Calculated properties

HSE06@PBE run on magnesium cadmium selenide MgCdSe2 (P3m1) finished: calculated smallest direct gap = 2.114 eV
BLYP run on Ga3As2Sb (I-4m2), (100) slab, 8.4 Å thin film finished: calculated smallest direct gap = 0.649 eV
HSE06@PBE run on CuPt-type InGaP2, (11-20) slab, 4.1 Å thin film finished: calculated smallest direct gap = 2.748 eV [experiment: bulk Ga0.5In0.5P (CuPt-ordered, R3m): band gap 1.85 eV (298 K, ordered alloy, smallest gap observed)]
r2SCAN0 run on trirutile MgBi2O6 finished: calculated smallest direct gap = 2.086 eV [experiment: optical gap 1.8 eV (at an unstated temperature, on a degenerate n-type polycrystal)]